{"compound": "Mo5TaTi3", "space_group": "Cm", "method": "r²SCAN", "calculated density [g/cc]": 9.220, "average distance from each atom to its closest neighbor [angstrom]": 2.665, "lattice parameter a [angstrom]": 9.491, "unit-cell edge length b [angstrom]": 4.567, "unit-cell edge length c [angstrom]": 8.183, "β (conventional cell) [deg]": 125.2}
{"compound": "Au2Ba5Sr2", "space_group": "P-3m1", "method": "MACE-MPA-0 (machine-learned potential)", "formation energy [eV/atom]": -0.29}
{"compound": "Ir3VY2", "space_group": "R-3m", "system": "W_V, 1 in 4", "method": "HSE06", "substitution energy [eV]": 0.78}
{"compound": "L1₁-ordered CuPt", "system": "Pb_Cu, 1 in 16", "method": "r2SCAN+rVV10", "substitution energy [eV]": 0.76}
{"compound": "GeO", "system": "Al_Ge in a sheet, 12.5% Al", "method": "PBEsol", "remark": "doubtful", "valence band maximum below the vacuum level [eV]": 4.12}
{"compound": "Al3Ge2Mg3Pt", "space_group": "P-62m", "system": "Pb_Ge, 1 in 6", "method": "LAK", "density of states within about 0.4 eV of the Fermi energy [states/eV per atom]": 0.196}
{"compound": "Be2HgZnS4", "space_group": "Cm", "system": "neutral S vacancy (next to 1 Be, 2 Hg and 1 Zn), 32-atom cell", "method": "r2SCANh", "calculated widest band gap in the vicinity of the Fermi level [eV]": 3.105, "calculated energy gap between occupied and unoccupied states [eV]": 3.105}
{"compound": "AgS3Ta", "space_group": "Cmcm", "system": "Pt_Ag, 1 in 6", "method": "optB88-vdW", "density of states within about 0.4 eV of the Fermi energy [states/eV per atom]": 0.201}
{"compound": "Mg2Cd3S4Se", "space_group": "R3m", "system": "(11-20) surface, 4.1 Å film", "method": "r²SCAN", "surface energy σ [J/m^2]": 0.43}
{"compound": "N4NbTiZr2", "space_group": "P4mm", "system": "C_N (next to 4 Nb, 1 Ti and 1 Zr), 1 in 16", "method": "r²SCAN", "density of states within about 0.4 eV of the Fermi energy [states/eV per atom]": 0.367}
{"compound": "NbPd6Zn", "space_group": "P4/mmm", "system": "neutral Nb-on-Zn antisite, 32-atom cell", "method": "HISS", "density of states within about 0.4 eV of the Fermi energy [states/eV per atom]": 0.234}
{"compound": "GaNi2Y", "space_group": "P63/mmc", "method": "PBEsol", "mean atomic volume [Å³/atom]": 15.9}
{"compound": "K2NbO6Ta", "space_group": "Cm", "system": "neutral Va_O (site 2 of 4), 30-atom cell, from the pure elements", "method": "SOGGA", "remark": "doubtful: it includes the strain energy of another functional's geometry", "formation enthalpy [eV]": 5.74}
{"compound": "AgPRuSr", "space_group": "P4/nmm", "method": "LAK", "density of states within about 0.4 eV of the Fermi energy [states/eV per atom]": 0.383}
{"compound": "Ba4GaTaO8", "space_group": "Cmmm", "system": "Rb substituting for Ba (site 1 of 2), 8.33% Rb", "method": "r²SCAN", "net spin magnetisation per cell [Bohr magnetons]": 1, "largest atomic spin magnetic moment [Bohr magnetons]": 0.205}
{"compound": "ordered In0.6Al0.4P", "space_group": "C2", "method": "DD-PBE0", "calculated widest band gap in the vicinity of the Fermi level [eV]": 2.134, "calculated energy gap between occupied and unoccupied states [eV]": 2.134, "expt.": "In0.6Al0.4P (alloy, P63mc): band gap 2.23 eV (nanostructure, 300 K, photoluminescence)"}
{"compound": "Ga2S5", "space_group": "I4/m", "method": "PBEsol", "formation energy [eV/atom]": -0.40}
{"compound": "ordered In0.75Al0.25N", "space_group": "Pmn21", "system": "neutral Va_N (site 2 of 4), 32-atom cell", "method": "HSE06", "calculated widest band gap in the vicinity of the Fermi level [eV]": 1.657, "calculated energy gap between occupied and unoccupied states [eV]": 0.000}
{"compound": "AsCuK2PRb3", "space_group": "R3m", "method": "r2SCAN+D4+SOC", "mixing energy relative to Rb3K2CuP2 and Rb3K2CuAs2 in the R-3m structure [meV atom⁻¹]": -0.123}
{"compound": "CaNi4Si6", "space_group": "I-42m", "system": "(001)-oriented surface, 8.4 Å film", "method": "LDA", "electron work function [eV]": 4.60}
{"compound": "N2OSi2", "space_group": "Cmc21", "system": "H_O, 1 in 12", "method": "r²SCAN", "substitution energy [eV]": 7.02}
{"compound": "CuRu2Sc3", "space_group": "P4/mmm", "system": "(110)-oriented surface, 4.5 Å film", "method": "vdW-DF-C09", "electron work function [eV]": 3.54}
{"compound": "BaCrCuTe3", "space_group": "P21/m", "system": "(010)-oriented surface, 4.2 Å film", "method": "HISS", "valence band maximum below the vacuum level [eV]": 5.25}
{"compound": "half-Heusler GePtTi", "space_group": "F-43m", "system": "Ir_Ge, 1 in 8", "method": "LDA", "remark": "doubtful", "net spin magnetisation per cell [Bohr magnetons]": 0.496, "largest atomic spin magnetic moment [Bohr magnetons]": 0.165}
{"compound": "Ni2Cu4Al9", "space_group": "P-3m1", "system": "neutral Ni interstitial, 45-atom cell, from the pure elements", "method": "MS2", "remark": "doubtful: it includes the strain energy of another functional's geometry", "formation enthalpy [eV]": -1.06}
{"compound": "TaCrAlC", "space_group": "P63mc", "method": "HSE06", "remark": "doubtful: the cells may be in different spin or electronic states, so their differences needn't come from the stated change", "density of states within about 0.2 eV of the Fermi energy [states/eV per atom]": 0.333}
{"compound": "Sc5CoNi4", "space_group": "P4/mmm", "system": "(110) surface, 4.4 Å film", "method": "HSE06", "remark": "doubtful", "electron work function [eV]": 3.26}
{"compound": "Mo3STe7Ti", "space_group": "Pm", "system": "neutral Mo_Te (site 4 of 7), 24-atom cell, from the pure elements", "method": "BEEF-vdW", "remark": "doubtful: it includes the strain energy of another functional's geometry", "formation enthalpy [eV]": 3.76}
{"compound": "CaPb3", "space_group": "Pm-3m", "method": "LAK", "remark": "doubtful", "density of states within about 0.4 eV of the Fermi energy [states/eV per atom]": 0.520}
{"compound": "Fe3SiV2", "space_group": "P63/mmc", "system": "(10-10)-oriented surface, 12.0 Å film", "method": "vdW-DF2", "remark": "doubtful", "electron work function [eV]": 4.87}
{"compound": "Cu2SnTe3", "space_group": "Cm", "system": "Ir substituting for Sn, 1 in 5", "method": "HSE06", "density of states within about 0.4 eV of the Fermi energy [states/eV per atom]": 0.144}
{"compound": "Hf2Co3Si4", "space_group": "P21/c", "system": "(001) surface, 4.8 Å film", "method": "PBEsol", "surface energy σ [J/m^2]": 2.50}